How well do first-principles methods describe cubic SmH2?

Volume. Calculations give 12.99 Å³/atom with MACE-MPA-0 (machine-learned potential), 12.92 Å³/atom with DFT (r2SCAN) and 13.5 Å³/atom with DFT-PBEsol. Experiment gives 12.95 Å³/atom (diffraction).

Lattice constant a. Calculations give 5.452 Å with DFT-PBEsol. Experiment gives 5.374 Å.

Formation energy. Calculations give -0.735 eV/atom with MACE-MPA-0 (machine-learned potential), -0.644 eV/atom with DFT-PBEsol and -0.771 eV/atom with DFT (r2SCAN). Experiment gives -187.4 kJ/mol, or -0.6474 eV/atom (formation enthalpy, single crystal, 298 K) and -223.8 kJ/mol, or -0.7733 eV/atom (formation enthalpy).

Density. Calculations give 6.247 g/cm³ with DFT-PBEsol and 6.53 g/cm³ with DFT (r2SCAN). Measurements give 6.52 g/cm³.